Compound & Symmetry & System & Functional & Remark & Theoretical bandgap energy [eV] & lab value \\
\hline
monoclinic TaTiCo₄Al₁₀ & C2/m & - & HSE06 hybrid DFT & - & 0.00 & - \\
triclinic vanadium dioxide & P-1 & (1 0 0)-oriented surface, 4.6 Å film & HSE06 hybrid DFT & - & 2.67 & bulk VO2 (P-1): band gap = 0.6 eV (infrared micro-reflectance and micro-ellipsometry) \\
K₂NiO₂ & - & (110)-cut slab, about 11 Å thick & N12-SX & - & 3.79 & - \\
rhombohedral cadmium cyanamide & R-3m & - & GGA-PBEsol & - & 2.28 & - \\
monoclinic ordered Cd₀.₇₅Zn₀.₂₅S & Cm & - & evGW0@PBEsol & - & 2.06 & - \\
orthorhombic CaNbBi₂O₈ & Cmmm & (0 1 0)-oriented surface, 10.7 Å film & HSE06 hybrid DFT & - & 0.00 & - \\
orthorhombic ordered ZnSe₀.₄Te₀.₆ & Imm2 & (1 0 0)-oriented surface, 6.3 Å film & HSE12+SOC & - & 2.80 & - \\
tetragonal ytterbium nickel borocarbide & I4/mmm & (1 0 0)-oriented surface, 6.9 Å film & MS0 & 4f levels left out & 0.00 & bulk YbNi2B2C (I4/mmm): band gap = 0 eV (a metal, no gap) \\
tetragonal Pd₂Au₂Bi & P4/mbm & (1 0 0)-oriented surface, 3.6 Å film & r2SCAN+SOC & - & 0.00 & - \\
tetragonal ZrGaSe & P4/nmm & - & HSE06 hybrid DFT & - & 0.00 & - \\
LaCrOSe2 & C2/m & (010) surface, 7.7 Å film & HSE06 hybrid DFT & - & 0.51 & - \\
orthorhombic ordered In₀.₅Ga₀.₅P₀.₅As₀.₅ & Pmm2 & (0 1 0)-oriented surface, 6.1 Å film & HSE06 hybrid DFT & - & 0.66 & - \\
orthorhombic ordered SnS₀.₅SeTe₀.₅ & Imm2 & (1 1 0)-oriented surface, 10.9 Å film & HSE06 hybrid DFT & - & 0.00 & - \\
monoclinic ordered InSe₀.₅S₀.₅ & P2/m & (1 0 0)-oriented surface, 18.5 Å film & r2SCAN meta-GGA & - & 0.00 & - \\
orthorhombic BeZn₃Te₂S₂ & Cmm2 & - & HSE06 hybrid DFT & - & 2.08 & - \\
β-zirconium monosilicide & - & (1 0 0)-oriented surface, 5.6 Å film & HSE06 hybrid DFT & - & 0.00 & bulk ZrSi (phase not stated): band gap = 0 eV (metallic, no gap) \\
CaLaPd4Ge2 & P-6m2 & (11-20) surface, 8.7 Å film & HSE06 hybrid DFT & - & 0.00 & - \\
tetragonal IrRh₂Al₃ & P4/mmm & (1 0 1)-oriented surface, 11.3 Å film & HSE06 hybrid DFT & - & 0.00 & - \\
monoclinic Ba₂Mg₆In & C2/m & (1 0 0)-oriented surface, 21.2 Å film & r2SCAN meta-GGA & - & 0.00 & - \\
tetragonal MgY₅Sc₄ & P4/mmm & (1 0 1)-oriented surface, 10.2 Å film & SG4 & - & 0.00 & - \\
tetragonal GaMoO₄F & P4/nmm & - & HSE06 hybrid DFT & - & 4.48 & - \\
IrF3 & R-3c & - & rMS-RPBEl & - & 1.32 & - \\
tetragonal Na₂CdSiSe₄ & I-42m & (1 0 0)-oriented surface, 11.2 Å film & r2SCAN meta-GGA & - & 2.59 & - \\
orthorhombic Cd₂HgS₂Se & Cmc2₁ & - & DFT-LDA & - & 0.15 & - \\
TmNiSb & F-43m & (110) surface, 6.6 Å film & PBEsol+DMFT & 4f levels left out & 0.00 & bulk TmNiSb (F-43m): band gap = 0.26 eV (polycrystal, 97% dense, Arrhenius fit of the intrinsic resistivity above 750 K) \\
GaAl2N3 & I-4m2 & (100) surface, 9.4 Å film & HSE06 hybrid DFT & - & 3.55 & GaAl2N3 (alloy, P63mc): band gap = 4.87 eV (film, optical transmittance and reflectance) \\
orthorhombic CaNbIr₂Al & F222 & - & HSE06 hybrid DFT & - & 0.00 & - \\
monoclinic B₂S₂O₉ & C2 & - & r2SCAN+D4 & - & 7.78 & - \\
tetragonal TiNbSe & P4/nmm & - & HSE06+D3(BJ) & - & 0.00 & - \\
monoclinic ordered In₀.₅Ga₁.₅NAs & Cm & (0 1 0)-oriented surface, 9.0 Å film & DFT-LDA & - & 0.17 & - \\
hexagonal MgCu₂In & P6₃/mmc & - & DFT-LDA & - & 0.00 & - \\
orthorhombic TiCoAl & Cmcm & - & HSE12s & - & 0.00 & - \\